{"compound": "rock-salt NaCl", "space_group": "Fm-3m", "system": "on the r2SCAN structure", "method": "G₀W₀@HSE06", "calculated Eg (direct) [eV]": 8.82, "observed": "band gap 9.0 eV (approximate value)"}
{"compound": "KPb2Cl5", "space_group": "P21/c", "system": "geometry: r2SCAN-rVV10", "method": "mBJ", "remark": "it relaxed far from the starting structure", "calculated Eg (direct) [eV]": 4.89, "observed": "band gap 4.79 eV (monoclinic)"}
{"compound": "spinel CoCr2O4", "space_group": "Fd-3m", "method": "revPBE+D3", "remark": "D3 may have made this false", "calculated Eg (direct) [eV]": 0.68, "observed": "band gap 2.5 eV (single crystal, 10 K, optical conductivity onset from reflectivity)"}
{"compound": "rock salt KCl", "space_group": "Fm-3m", "method": "HSEsol", "calculated Eg (direct) [eV]": 6.45, "observed": "band gap 8.4 eV (rocksalt)"}
{"compound": "kesterite-type Cu2ZnSnS4", "system": "r2SCAN-optimized structure", "method": "DD-RSH-CAM with spin-orbit coupling", "calculated Eg (direct) [eV]": 1.74}
{"compound": "K3Cr2P3S12", "space_group": "P21/c", "method": "r2SCAN+D4", "calculated Eg (direct) [eV]": 2.19}
{"compound": "Rb3Nb2AsSe11", "space_group": "Cc", "system": "geometry: r2SCAN-rVV10", "method": "PBE0", "calculated Eg (direct) [eV]": 2.70}
{"compound": "RbCu2VS4", "space_group": "Ama2", "system": "r2SCAN-optimized structure", "method": "DD-r2SCANH with spin-orbit coupling", "calculated Eg (direct) [eV]": 2.65, "observed": "band gap 1.45 eV (optical measurement)"}
{"compound": "α-FeP4", "method": "revPBE+D3", "calculated Eg (direct) [eV]": 1.01, "observed": "band gap 0.32 eV (monoclinic, 300 K, thermal gap, twice the resistivity activation energy, resistivity vs temperature)"}
{"compound": "ZnCr2O4", "space_group": "Fd-3m", "system": "on the r2SCAN+U structure", "method": "HSE06 hybrid DFT", "calculated Eg (direct) [eV]": 4.59}
{"compound": "Pb4Ga4GeS12", "space_group": "P-421c", "system": "r2SCAN-optimized structure", "method": "an optimally tuned hybrid with spin-orbit coupling", "calculated Eg (direct) [eV]": 3.23, "observed": "band gap 2.35 eV (tetragonal, approximate)"}
{"compound": "ZnSeO3", "space_group": "Pbca", "method": "optB86b-vdW", "calculated Eg (direct) [eV]": 4.05}